{"formula": "intermetallic BaSn2", "sg": "P-3m1, trigonal", "xc": "r²SCAN", "volume per atom [Å³ per atom]": 36, "experimental value": "volume 34.65 Å³/atom (293 K, diffraction)"}